First-principles data

ilmenite NaSbO₃
functional: r2SCAN
largest principal effective mass of holes: 11.94 m0
vertical energy spacing from the valence band edge to the next band below: 0.14 eV
minimum direct CB1–CB2 splitting near the CBM: 3.19 eV
minimum splitting between the top two valence bands near the VBM: 0.00 eV

ScAlSi (Cmcm, orthorhombic)
functional: r2SCAN
mean absorption cross section per unit volume of a small sphere in water at wavelengths from 700 to 1350 nm: 4.2 μm² per μm³
mean absorption cross section per unit volume of a small sphere in water at wavelengths from 400 to 700 nm: 11.8 μm² per μm³

YGaC3 (P6/mmm)
functional: r2SCAN
net magnetization: 0.00 μB per atom

AsTeI (P3m1)
functional: HSE06
calculated E_gap: 1.39 eV

ScZr₃Fe₈ (R3m, rhombohedral)
functional: r²SCAN, from the Fermi surface
average plasma frequency ω_p: 3.34 eV

HgHfS₃ (C2/m, monoclinic)
functional: HSE06
calculated E_gap: 1.83 eV

BaAgP3O9 (P212121)
functional: r²SCAN+rVV10
largest Brillouin scattering figure of merit n⁷p²/ρv: 154 10⁻⁹ m² s/kg
orientation-averaged dn/dp: 12.55 10⁻³ per GPa
maximum stress-optic constant C: 7.04 per TPa
maximum acousto-optical figure of merit n⁶p²/(ρv³) for longitudinal sound waves: 8.27 10⁻¹⁵ s³/kg

Mg2Zn (I4/mmm)
functional: a learned potential, on a structure that the potential relaxed and DFT didn't
MLIP-relaxed volume (no DFT relaxation): 19.37 Å3/atom
E_f (MLIP energy and geometry, not DFT-relaxed): -0.033 eV/atom
MLIP energy above competing phases (MLIP-relaxed structure, no DFT relaxation): 31 meV atom⁻¹

Zr₂CoH₅ (P4/ncc, tetragonal)
functional: r2SCAN
V/N: 8.4 Å3/atom
experiment: volume = 8.40 Å³/atom (diffraction)

Zr5NiIn2 (I4/mcm)
functional: r²SCAN+rVV10
E_form: -0.34 eV/atom

HfBF (P3̄m1, trigonal)
functional: PBEsol
calculated E_gap: 0.00 eV

LaCuGa3 (I4mm)
functional: r2SCAN
V/N: 19.1 Å3/atom
experiment: volume = 19.17 Å³/atom (293 K, diffraction)

Ca4MgSi2N6 (C2/m), start: r²SCAN
functional: GW (G₀W₀@r²SCAN)
calculated E_gap: 4.00 eV

Li5Hg3 (P4/mmm)
functional: r²SCAN, for the best-conducting or the mean polarisation
lowest plasmon resonance energy (max-conductivity or avg. polarization): 7.34 eV

Mg₃AsCl₃ (Pm3̄m, cubic)
functional: the Wannier-Mott model (on r²SCAN's masses and permittivity)
exciton Bohr radius (Wannier-Mott model): 11.0 Å
exciton binding energy in the hydrogenic Wannier model: 0.156 eV

Ca₆Tl₅F₂ (I4/mmm, tetragonal)
functional: r²SCAN+rVV10
E_form: -1.38 eV/atom

BiSbS₂I₂ (Pmn2₁, orthorhombic)
functional: HSE06
calculated E_gap: 2.26 eV

LiIn (Pm3̄m, cubic)
functional: PBEsol
V/N: 18.6 Å3/atom
experiment: LiIn (Fd-3m): volume = 19.53 Å³/atom (diffraction)

LiNbSi₂ (I4/mmm, tetragonal), wavelength: 633, thickness: 10
functional: r2SCAN
lowest of the three principal plasma energies: 3.67 eV
reflectance (633 nm): 50 %
localized surface plasmon resonance quality factor −ε_1/ε_2 at 633 nm: 0.00
lightness L*: 76
color coordinate a*: -2
CIE 1976 colour parameter b*: 4

Li₂CaSiO₄ (Cm, monoclinic)
functional: PBEsol
calculated density: 2.88 g/cm³

BiCl₃ (R32, rhombohedral)
functional: r²SCAN+D4, averaged at 300 K
average hole effective mass: 0.72 m0

Ba₆CdSn₃Nb₂O₁₈ (I4mm, tetragonal)
functional: r2SCAN
calculated density: 6.82 g/cm³
energy relative to the most stable decomposition products: 17 meV atom⁻¹
cohesive energy of the solid: 5.61 eV/atom

TiTa₂ (I4/mmm, tetragonal), wavelength: 633, thickness: 10
functional: PBE, from the optical spectrum
plasma frequency of the conduction electrons: 6.30 eV

Zr₂Sb (I4/mmm, tetragonal)
functional: PBEsol with the coupling to phonons
Sommerfeld coefficient: 9.48 mJ/(mol K²)